Calculated properties

## PbPdF6 [R-3m]
r²SCAN+rVV10 results
net magnetic moment μ: 0.00 μ_B/atom

## SrRhP [P63/mmc]
DFT-r2SCAN results
net magnetic moment μ: 0.00 μ_B/atom

## Ca7Zn4Ga4 [P-43m]
r²SCAN+rVV10 results
net magnetic moment μ: 0.00 μ_B/atom

## CdSb2S4 [C2/m]
r²SCAN+D4 results
net magnetic moment μ: 0.00 μ_B/atom

## Th3CoBe2Al3 [P-62m]
DFT-r2SCAN results
net magnetic moment μ: 0.00 μ_B/atom

## RbThTeF3 [P3m1]
DFT-r2SCAN results
net magnetic moment μ: 0.00 μ_B/atom

## skippenite (Bi2TeSe2) [R-3m]
r²SCAN+D3 results
net magnetic moment μ: 0.00 μ_B/atom

## NaTmPb2 [P4/mmm]
DFT-r2SCAN results
remark: 4f moments left out
net magnetic moment μ: 0.00 μ_B/atom

## KP8 [P2/c]
r²SCAN+rVV10 results
net magnetic moment μ: 0.00 μ_B/atom

## Mn3As2 [Ibam]
r²SCAN+rVV10 results
net magnetic moment μ: 0.00 μ_B/atom
measured: Mn3As2 (C2/m): net moment 0.198 μB/atom (in a field of 10 kOe, at a low temperature, by magnetometry, on a powder)

## magnesium orthostannate (Mg2SnO4) [Pbam]
DFT-r2SCAN results
net magnetic moment μ: 0.00 μ_B/atom

## MgAl2Si2 [I-42d]
DFT-r2SCAN results
net magnetic moment μ: 0.00 μ_B/atom

## CaMgSbBr [P-3m1]
HSE06+D3 results
net magnetic moment μ: 0.00 μ_B/atom

## YSiI [P-3m1]
DFT-PBE results
net magnetic moment μ: 0.00 μ_B/atom

## LaSi3N5 [P212121]
DFT-r2SCAN results
net magnetic moment μ: 0.00 μ_B/atom

## LaCuZn4 [P-6m2]
DFT-r2SCAN results
net magnetic moment μ: 0.00 μ_B/atom

## Cs2NiP [P-6m2]
r²SCAN+rVV10 results
net magnetic moment μ: 0.00 μ_B/atom

## sodium hexafluorocobaltate(III) (Na3CoF6) [P21/c]
r²SCAN+U results
remark: the magnetic order is undecided
net magnetic moment μ: 0.00 μ_B/atom

## CdZnCl4 [I-4]
DFT-r2SCAN results
net magnetic moment μ: 0.00 μ_B/atom

## Li3IBr2 [Cmc21]
DFT-r2SCAN results
net magnetic moment μ: 0.00 μ_B/atom

## W3P [I-42m]
DFT-r2SCAN results
net magnetic moment μ: 0.00 μ_B/atom

## cesium auride (CsAu) [P-62m]
r²SCAN+rVV10 results
net magnetic moment μ: 0.00 μ_B/atom

## CaSiI4 [P21/m]
r²SCAN+rVV10 results
net magnetic moment μ: 0.00 μ_B/atom

## ZnBe2Br6 [Pmm2]
r²SCAN+rVV10 results
net magnetic moment μ: 0.00 μ_B/atom